Simulation summary

Crystal & Space group & Case & Theory & Remark & Mean atomic volume [Å³ per atom] & experiment \\
\hline
Ca2AlGaSn2H2 & No. 156 & - & DFT (r2SCAN) & - & 20.5 & - \\
Ga3AlN3P & No. 160 & -0.5% biaxial strain parallel to (0001) & hybrid DFT (HSE06) & - & 13.0 & - \\
antifluorite Mg2C & - & +1% [111] uniaxial strain & PBEsol+D3(BJ) & - & 12.9 & - \\
CuZr & No. 166 & - & EAM (force field) & doubtful: it relaxed to a cell whose proportions differ from the given one's by over 8% & 17.2 & - \\
V2AlC MAX phase & P63/mmc & -2.4% biaxial strain in the (11-20) plane & DFT (r2SCAN) & - & 11.4 & - \\
stibivanite-2M (Sb2VO5) & - & ferromagnetically ordered & vdW-DF & - & 16.6 & Sb2VO5 (C2/c): volume = 14.76 Å³/atom (diffraction) \\
Ta2Ir5RuAl4 & I4/mmm & - & hybrid DFT (HSE06) & - & 14.0 & - \\
ScInTe3 & No. 36 & -1.5% [100] uniaxial strain & r2SCAN+D3(BJ) & - & 32.8 & - \\
C7H6N4S & P-1 & at 1 GPa & r2SCAN+D3(BJ) & - & 9.9 & C7H6N4S (P-1) at ambient pressure: volume = 11.13 Å³/atom (100 K, diffraction) \\
MnFeHfGe2 & I-4m2 & - & DFT (r2SCAN) & doubtful & 15.4 & - \\
La2Sn2O7 pyrochlore & - & - & DFT (r2SCAN) & - & 14.0 & - \\
ordered In0.5Ga0.5Bi & No. 122 & +1.2% biaxial strain parallel to (001) & DFT (PBEsol) & - & 34.8 & - \\